formula & space group & case & theory & remark & result & experiment \\
\hline
ZnGa2SnO6 & R3 & - & MACE-MPA-0 (machine-learned potential) & - & B_0 173 GPa & - \\
BeCd₆Se₇ & R3 & - & hybrid DFT (HSE06) & - & calculated energy band gap 1.80 eV & - \\
Fe₂Pt₃Pd₂ & C2/m & spin-parallel state & DFT (LDA) & - & largest local magnetic moment (spin contribution) 2.966 μB & - \\
CaPbSn₂Te₄ & Imma & ordering with Imma symmetry, 46% of pairs unlike & DFT (PBEsol) & - & relative energy vs. P2/m ordering 0.025 meV/atom & - \\
TaNb₂W₄Ti & R3̄m & - & DFT (PBEsol) & - & elastic tensor component C33 329.8 GPa; elastic tensor component C44 90.29 GPa; Poisson's ratio ν_H in the Hill approximation 0.351; longitudinal wave speed c_L in a polycrystal 4.851 km s⁻¹; polycrystalline shear wave velocity 2.322 km s⁻¹; Debye temperature from elastic wave velocities 306.9 K & - \\
ZrSiC2 & Pmm2 & - & rev-vdW-DF2 & - & atomic volume 12.6 Å³ per atom & - \\
Pb₃Cd₂S₅ & I4/mmm & (100) plane strained biaxially by -1.5% & HISS+SOC & - & calculated E_g (direct) 0.807 eV; hole effective mass m_h* harmonically averaged over directions 0.212 m_e & - \\
Pb₂CdS₂Se & Imm2 & - & DFT (r2SCAN) & - & atomic volume 25.5 Å³ per atom & - \\
Ti₃Ru & Fm3̄m & - & RPA@PBEsol & doubtful: it includes the strain energy of another functional's geometry & energy per atom referenced to the Immm structure 118.4 meV/atom & - \\
UPb & Pm3̄m & - & hybrid DFT (HSE06) & - & atomic volume 27.8 Å³ per atom & UPb (I41/amd): volume 27.57 Å³/atom (diffraction) \\
Ga5N3P2 & R3m & +3% biaxial strain in the (0001) plane, other dimensions held & DFT (r2SCAN) & - & mean distance to the closest neighbouring atom 2.068 Å; d_min(Ga–first shell) 1.955 Å; maximum distance from Ga to its first-shell neighbors 2.345 Å & - \\
HfZrMn₄ & F4̄3m & up-up-down-down magnetic structure & DFT (LDA) & doubtful & largest local magnetic moment (spin contribution) 0.001 μB & - \\